First-principles data

zinc monoxide (ZnO) in P3m1, neutral point defect H_i, supercell of 30 atoms by HLE16 => computed largest spacing between adjacent energy levels near the Fermi level 2.521 eV, computed HOMO-LUMO energy gap ΔE_HL 0.000 eV; vs lab value: undoped ZnO (phase not stated): band gap = 3.35 eV (bulk literature value)
ScCsS2 in R-3m by DSH => computed largest spacing between adjacent energy levels near the Fermi level 3.326 eV, computed HOMO-LUMO energy gap ΔE_HL 3.326 eV
UPd2S4 in C2/c by HSE12s (remark: doubtful) => computed largest spacing between adjacent energy levels near the Fermi level 1.618 eV
ZnSn2MgO4 in Pm by HSE06+D3(BJ) => computed largest spacing between adjacent energy levels near the Fermi level 2.291 eV, computed HOMO-LUMO energy gap ΔE_HL 2.291 eV
kesterite copper zinc tin selenide by M11 => computed largest spacing between adjacent energy levels near the Fermi level 5.172 eV, computed HOMO-LUMO energy gap ΔE_HL 5.172 eV; vs lab value: band gap = 1.0 eV (tetragonal)
GaInN2 in R3m by DFT (r2SCAN) => computed largest spacing between adjacent energy levels near the Fermi level 0.520 eV, computed HOMO-LUMO energy gap ΔE_HL 0.520 eV; vs lab value: In0.5Ga0.5N (alloy, wurtzite, P63mc): band gap = 1.75 eV (film, 295 K, optical absorption)
beta-cadmium(II) oxalate, point defect Si_C, 25% Si doping by BEEF-vdW => computed largest spacing between adjacent energy levels near the Fermi level 2.597 eV, computed HOMO-LUMO energy gap ΔE_HL 2.597 eV
Mn3ZnO7 in R-3 by DFT-PBEsol (remark: not the ground state) => computed largest spacing between adjacent energy levels near the Fermi level 0.910 eV, computed HOMO-LUMO energy gap ΔE_HL 0.910 eV
GeAs2Te4 in R-3m by hybrid DFT (HSE06) => computed largest spacing between adjacent energy levels near the Fermi level 0.549 eV, computed HOMO-LUMO energy gap ΔE_HL 0.549 eV
Sn12GeSiO16 in P3m1, neutral point defect v_O (site 6 of 8), supercell of 30 atoms by evGW0@r2SCAN => computed largest spacing between adjacent energy levels near the Fermi level 1.791 eV, computed HOMO-LUMO energy gap ΔE_HL 1.791 eV
CsBeBr3 in R3m, Se substituting for Br, 1 in 27 by r2SCAN0 => computed largest spacing between adjacent energy levels near the Fermi level 3.027 eV, computed HOMO-LUMO energy gap ΔE_HL 2.829 eV, M_tot per cell 1 Bohr magnetons, largest local magnetic moment (spin contribution) 0.531 Bohr magnetons
low-pressure magnesium boronitride, point defect Te_B, 1 out of 6 by DFT-PBEsol (remark: doubtful) => computed largest spacing between adjacent energy levels near the Fermi level 0.508 eV
wurtzite BP in P63mc, Sb substituting for P, 1 in 36 by hybrid DFT (HSE06) => computed largest spacing between adjacent energy levels near the Fermi level 1.629 eV, computed HOMO-LUMO energy gap ΔE_HL 1.629 eV; vs lab value: undoped BP (F-43m): band gap = 2.0 eV (298 K)
GaIn3Se2S2 in Pm by SOGGA => computed largest spacing between adjacent energy levels near the Fermi level 0.561 eV, computed HOMO-LUMO energy gap ΔE_HL 0.561 eV
Tl2Cd4Ag2S7Cl in P1, middle pair by r2SCANh => computed largest spacing between adjacent energy levels near the Fermi level 1.250 eV, computed HOMO-LUMO energy gap ΔE_HL 1.250 eV
dimagnesium silicate (Mg2SiO4) in I-42d by HISS => computed largest spacing between adjacent energy levels near the Fermi level 7.303 eV, computed HOMO-LUMO energy gap ΔE_HL 7.303 eV; vs lab value: Mg2SiO4 (forsterite, Pnma): band gap = 7.8 eV